K2NiF4-type Sr2SnO4 [I4/mmm], under an applied pressure of 6 GPa by HSE06 => lattice constant a 3.996 Å, lattice constant c 12.46 Å, density 5.973 g/cm³, mean distance to the nearest neighbour 2.115 Å, shortest distance from Sr to its first shell of neighbours 2.359 Å, longest distance from Sr to its first shell of neighbours 2.359 Å [observed: Sr2SnO4 (I4/mmm) at ambient pressure: a = 4.053, c = 12.6 Å (powder XRD)]
Zr2Hf2S7Se [Cm], under an applied pressure of 2 GPa by HSE06 => lattice constant a 12.53 Å, lattice constant b 7.332 Å, lattice constant c 7.223 Å, density 5.136 g/cm³, mean distance to the nearest neighbour 2.540 Å, shortest distance from Hf to its first shell of neighbours 2.520 Å
phenacite-type Zn2GeO4, -2% axial strain in the [0001] direction by HSE06 => lattice constant a 14.39 Å, lattice constant c 9.361 Å, density 4.763 g/cm³, mean distance to the nearest neighbour 1.804 Å, shortest distance from Zn to its first shell of neighbours 1.939 Å, longest distance from Zn to its first shell of neighbours 1.982 Å [observed: unstrained Zn2GeO4 (R-3): a = 14.22, c = 9.48 Å, density = 4.823 g/cm³]
IrCo2NiAl4 [R-3m] by r²SCAN => lattice constant a 4.098 Å, lattice constant c 20.09 Å, density 8.125 g/cm³, mean distance to the nearest neighbour 2.473 Å
PdCu2Te6 [P-31m] by r²SCAN => lattice constant a 6.978 Å, lattice constant c 5.134 Å, density 7.662 g/cm³, mean distance to the nearest neighbour 2.706 Å, shortest distance from Cu to its first shell of neighbours 2.708 Å, longest distance from Cu to its first shell of neighbours 2.708 Å
Ni7LiCu4 [Pmm2] by PBEsol => lattice constant a 2.461 Å, lattice constant b 7.431 Å, lattice constant c 7.014 Å, density 8.701 g/cm³, mean distance to the nearest neighbour 2.435 Å
La2OsRhSi4 [Amm2], -1% axial strain in the [100] direction by r²SCAN => lattice constant a 4.092 Å, lattice constant b 4.292 Å, lattice constant c 17.31 Å, density 7.463 g/cm³, mean distance to the nearest neighbour 2.576 Å, shortest distance from Os to its first shell of neighbours 2.360 Å
NaCd2InS4 [Fmm2] by PBEsol => lattice constant a 8.516 Å, lattice constant b 8.516 Å, lattice constant c 11.22 Å, density 4.008 g/cm³, mean distance to the nearest neighbour 2.506 Å
MgLa2ZrO6 [R-3] by HSE06 => lattice constant a 5.739 Å, lattice constant c 13.78 Å, density 6.205 g/cm³, mean distance to the nearest neighbour 2.134 Å, shortest distance from O to its first shell of neighbours 2.078 Å, longest distance from O to its first shell of neighbours 2.082 Å
CaPt2GeSi [P4/nmm] by r²SCAN => lattice constant a 4.279 Å, lattice constant c 9.869 Å, density 9.757 g/cm³, mean distance to the nearest neighbour 2.585 Å
TaVAl6 [P4/mmm] by r²SCAN => lattice constant a 3.792 Å, lattice constant c 8.368 Å, density 5.434 g/cm³, mean distance to the nearest neighbour 2.681 Å
Co4Ru5 [I4/mmm], -1% axial strain in the [110] direction by r²SCAN => lattice constant a 7.684 Å, lattice constant c 3.674 Å, density 11.35 g/cm³, mean distance to the nearest neighbour 2.531 Å, shortest distance from Co to its first shell of neighbours 2.513 Å, longest distance from Co to its first shell of neighbours 2.600 Å
Rb2CuAuCl2Br4 [I4/mmm], under an applied pressure of 1 GPa by HSE06 => lattice constant a 7.482 Å, lattice constant c 10.65 Å, density 4.580 g/cm³, mean distance to the nearest neighbour 2.626 Å, change in volume -6.663 %
CoNiB2 [Pmc21] by PBEsol => lattice constant a 2.970 Å, lattice constant b 3.876 Å, lattice constant c 5.351 Å, density 7.507 g/cm³, mean distance to the nearest neighbour 1.940 Å
Ca2ScAgS4 [P2/m], -1.2% axial strain in the [100] direction by HSE06 => lattice constant a 6.596 Å, lattice constant b 3.930 Å, lattice constant c 6.867 Å, density 3.569 g/cm³, mean distance to the nearest neighbour 2.684 Å, shortest distance from Ca to its first shell of neighbours 2.726 Å
A-type Gd2O3 by PBEsol => lattice constant a 3.705 Å, lattice constant c 5.834 Å, density 8.677 g/cm³, mean distance to the nearest neighbour 2.299 Å, shortest distance from O to its first shell of neighbours 2.229 Å, longest distance from O to its first shell of neighbours 2.581 Å [observed: Gd2O3 (Ia-3): density = 7.6 g/cm³ (X-ray density)]
CoPd3 [Pmmn], all spins aligned parallel by PBEsol => lattice constant a 4.383 Å, lattice constant b 5.368 Å, lattice constant c 4.668 Å, density 11.43 g/cm³, mean distance to the nearest neighbour 2.656 Å
VW [Cmmm] by r²SCAN => lattice constant a 3.080 Å, lattice constant b 4.442 Å, lattice constant c 4.266 Å, density 13.36 g/cm³, mean distance to the nearest neighbour 2.631 Å, shortest distance from W to another atom 2.631 Å
IrMn3Ag2 [Pm] by PBEsol => lattice constant a 4.626 Å, lattice constant b 4.521 Å, lattice constant c 4.761 Å, density 10.92 g/cm³, mean distance to the nearest neighbour 2.634 Å, β of the conventional cell 119.0 °
Si5Ge4Sn [Imm2], -2.4% axial strain in the [001] direction by HSE06 => lattice constant a 4.007 Å, lattice constant b 4.013 Å, lattice constant c 27.57 Å, density 4.119 g/cm³, mean distance to the nearest neighbour 2.413 Å, shortest distance from Si to its first shell of neighbours 2.374 Å
TaSbRh6 [P4/mmm], -3.6% uniaxial strain along [110] by r²SCAN => lattice constant a 3.831 Å, lattice constant c 7.932 Å, density 13.14 g/cm³, mean distance to the nearest neighbour 2.654 Å, shortest distance from Rh to its first shell of neighbours 2.654 Å, longest distance from Rh to its first shell of neighbours 2.808 Å
ZrCo5NiGe6 [Cmm2] by r²SCAN => lattice constant a 5.087 Å, lattice constant b 8.666 Å, lattice constant c 7.734 Å, density 8.577 g/cm³, mean distance to the nearest neighbour 2.439 Å, shortest distance from Ge to its first shell of neighbours 2.409 Å
La4ZnCd2HgSi4 [C2], under an applied pressure of 4.5 GPa by r²SCAN => lattice constant a 6.085 Å, lattice constant b 15.04 Å, lattice constant c 6.081 Å, density 6.915 g/cm³, mean distance to the nearest neighbour 2.713 Å, shortest distance from Si to its first shell of neighbours 2.369 Å
Na2FeC5N6H4O3 [Pnnm], (001) in-plane biaxial strain of -2% by PBEsol => lattice constant a 5.908 Å, lattice constant b 11.92 Å, lattice constant c 15.74 Å, density 1.785 g/cm³, mean distance to the nearest neighbour 1.256 Å, shortest distance from Na to its first shell of neighbours 2.452 Å [observed: Na2FeC5N6H4O3 (Pnnm): a = 6.22 Å (X-ray rotation photographs, on the paper's own axes); unstrained Na2FeC5N6H4O3 (orthorhombic, Pnnm): density = 1.72 g/cm³]
Zr3Co2Ga3 [P-62m] by r²SCAN => lattice constant a 6.824 Å, lattice constant c 3.299 Å, density 7.499 g/cm³, mean distance to the nearest neighbour 2.644 Å, shortest distance from Co to its first shell of neighbours 2.626 Å, longest distance from Co to its first shell of neighbours 2.673 Å
Sn6Se5Te [P-3m1] by r²SCAN => lattice constant a 4.299 Å, lattice constant c 21.02 Å, density 6.094 g/cm³, mean distance to the nearest neighbour 3.026 Å
MgMnRu2 [R-3m], -1.5% biaxial strain in the (0001) plane by PBEsol => lattice constant a 4.166 Å, lattice constant c 10.44 Å, density 8.934 g/cm³, mean distance to the nearest neighbour 2.557 Å, shortest distance from Mg to its first shell of neighbours 2.560 Å, longest distance from Mg to its first shell of neighbours 2.603 Å
Ba2ScBiSn2O9 [Cmmm] by r²SCAN => lattice constant a 5.822 Å, lattice constant b 17.37 Å, lattice constant c 4.117 Å, density 7.257 g/cm³, mean distance to the nearest neighbour 2.191 Å
Ru5Co3 [Im-3m] by r²SCAN => lattice constant a 5.995 Å, density 10.52 g/cm³, mean distance to the nearest neighbour 2.596 Å
GaAl2Te3 [C2/m] by HSE06+D3 => lattice constant a 18.10 Å, lattice constant b 4.076 Å, lattice constant c 10.68 Å, density 4.446 g/cm³, mean distance to the nearest neighbour 2.577 Å, β of the conventional cell 106.1 °
NpPt [Cmcm] by PBEsol => lattice constant a 3.911 Å, lattice constant b 10.29 Å, lattice constant c 4.233 Å, density 16.85 g/cm³, mean distance to the nearest neighbour 2.784 Å, shortest distance from Pt to its first shell of neighbours 2.784 Å
tetragonal YNbO4, under an applied pressure of 2 GPa by r²SCAN => lattice constant a 5.179 Å, lattice constant c 10.91 Å, density 5.579 g/cm³, mean distance to the nearest neighbour 1.948 Å, shortest distance from Nb to its first shell of neighbours 1.873 Å, longest distance from Nb to its first shell of neighbours 1.873 Å [observed: YNbO4 (fergusonite, tetragonal, I41/a) at ambient pressure: density = 5.7 g/cm³ (natural mineral); YNbO4 (scheelite type, I41/a) at ambient pressure: a = 5.186, c = 11.075 Å]